DFT results

Bi2Sn3I6 in P-3m1 / hybrid DFT (HSE06) / calculated least direct gap: 0.61 eV
Y2Mo2O5 in P42/m / r²SCAN+U / calculated least direct gap: 1.93 eV
SrYb2O3 in P-3m1 / r²SCANh / calculated least direct gap: 0.17 eV / density: 8.95 g/cm³ / energy above competing phases: 20 meV/atom
KAuI2 in Pnma / hybrid DFT (HSE06) / calculated least direct gap: 3.84 eV
Rb3BiF6 in P-31c / hybrid DFT (HSE06) / calculated least direct gap: 6.29 eV
alpha-RbAlF4 in P4/mbm / hybrid DFT (HSE06) / calculated least direct gap: 9.48 eV / density: 3.70 g/cm³
CsPdF4 in Imma / DFT (r2SCAN) / calculated least direct gap: 0.82 eV
TiO2 in Fd-3m / DFT (r2SCAN) / calculated least direct gap: 3.79 eV [experimental value: TiO2 (anatase, I41/amd): smallest direct gap = 3.98 eV (experiment quoted from earlier work)]
Cs2Pd3Te4 in Fmmm / hybrid DFT (HSE06) / calculated least direct gap: 1.49 eV
K3InBr4 in I4/mmm / hybrid DFT (HSE06) / calculated least direct gap: 3.00 eV
ilmenite-type MgSnO3 / PBE0 / calculated least direct gap: 5.55 eV / density: 5.64 g/cm³ / energy above competing phases: 15 meV/atom
Cs2O in Pnnm / hybrid DFT (HSE06) / calculated least direct gap: 2.52 eV [experimental value: Cs2O (R-3m): smallest direct gap = 2.2 eV (powder, 4.2 K, optical absorption)]
Na2PbI4 in C2/m / hybrid DFT (HSE06) / calculated least direct gap: 3.59 eV
CsNaFe2S4 in P2_1 / DFT (r2SCAN) / calculated least direct gap: 1.41 eV
CsSbTeO6 in Imma / hybrid DFT (HSE06) / calculated least direct gap: 3.12 eV
LiBF4 in I-42m / r²SCAN0 / calculated least direct gap: 12.89 eV / density: 2.54 g/cm³ / energy above competing phases: 33 meV/atom [experimental value: LiBF4 (orthorhombic): density = 1.967 g/cm³]
YBiTe3 in R3m / hybrid DFT (HSE06) / calculated least direct gap: 1.29 eV
BaMgMnN2 in P4/nmm / DFT (r2SCAN) / calculated least direct gap: 0.60 eV
BaSc2S4 in P2_1/m / r²SCAN+rVV10 / calculated least direct gap: 1.94 eV
Ba2FeMoO6 in I4/mmm / r²SCAN+U / calculated least direct gap: 0.86 eV
ZrIBr in Pmma / hybrid DFT (HSE06) / calculated least direct gap: 0.97 eV
CoFeVO4 in Imma / DFT (r2SCAN) / calculated least direct gap: 0.35 eV
Au5S2Br in Cmme / hybrid DFT (HSE06) / calculated least direct gap: 2.55 eV
CaSnN2 in P6_3/mmc / hybrid DFT (HSE06) / calculated least direct gap: 2.67 eV [experimental value: CaSnN2 (R-3m): band gap = 2.3 eV (UV-vis diffuse reflectance)]
beta-SeO2 / r²SCAN+rVV10 / calculated least direct gap: 4.39 eV
Hf2Br3Cl3 in Amm2 / hybrid DFT (HSE06) / calculated least direct gap: 0.77 eV
FrFeF3 in C2/c / hybrid DFT (HSE06) / calculated least direct gap: 3.19 eV / density: 5.55 g/cm³
AlCmO3 in R-3c / hybrid DFT (HSE06) / calculated least direct gap: 6.14 eV
Sr4CuO5 in Cmcm / DFT (r2SCAN) / calculated least direct gap: 1.23 eV
GeMo2Si3N8 in Pm / hybrid DFT (HSE06) / calculated least direct gap: 2.45 eV
ZnMoO4 in F-43m / DFT (r2SCAN) / calculated least direct gap: 4.88 eV [experimental value: ZnMoO4 (P2/c): optical gap = 3.17 eV (at an unstated temperature, by optical absorption, on a powder of microcrystals)]
Na2Si2O5 in Ccc2 / DFT (r2SCAN) / calculated least direct gap: 5.16 eV